| Crystal | Symmetry | System | Method | Remark | Computed electronic band gap [eV] | measured |
|---|---|---|---|---|---|---|
| potassium sodium gold phosphide KNa2Au3P2 | No. 166 | shear strain of +3% between the [1-100] and [0001] directions | HSE06 hybrid DFT | - | 0.88 | - |
| ordered Mg0.6Cd0.4O | No. 139 | same cell size and shape as Mg3Zn2O5 | DFT (PBEsol) | - | 1.13 | - |
| Eu2PdPtGe6 | Amm2 | - | HSEsol | - | 0.00 | - |
| zirconium molybdate | No. 31 | biaxial ε_∥ = +1.6%, (001) plane | HSE06 hybrid DFT | - | 4.70 | - |
| Fe3Co4Ge | P4/mmm | at 4 GPa | PBEsol+SOC | - | 0.00 | - |
| Al3NP2 | No. 44 | under an applied pressure of 15 GPa | vdW-DF2 | - | 0.64 | - |
| baddeleyite-type titanium dioxide | No. 14 | shear strain of +1.5% between the [100] and [010] directions | PBEsol+U | - | 2.64 | unstrained TiO2 (anatase, I41/amd): band gap 3.2 eV |
| Ag3BiS2Te2 | C2 | - | HISS | doubtful | 0.41 | - |
| AsBaO6Sb | No. 149 | - | TM | - | 3.32 | - |
| ordered ZnS0.2Te0.8 | No. 119 | - | r2SCAN50 | - | 4.48 | - |
| YHfAl | P4/nmm | - | HSE06 hybrid DFT | - | 0.00 | - |
| emplectite BiCuS2 | - | uniaxially strained by -2.4% along [001] | r2SCAN meta-GGA | - | 0.62 | unstrained BiCuS2 (Pnma): band gap 1.65 eV |
| CN2Nb2Ti2 | No. 44 | - | HSE03 | - | 0.00 | - |
| Rh-Pd compound RhPd3 | No. 139 | - | vdW-DF2 | - | 0.00 | - |
| indium gallium aluminum antimonide In3GaAlSb5 | No. 160 | - | HSE12s+SOC | doubtful: the gap is so narrow that the bands may be crossed or inverted | 0.13 | - |
| calcium copper platinum silicide CaCuPtSi2 | No. 119 | - | HSE12 | - | 0.00 | - |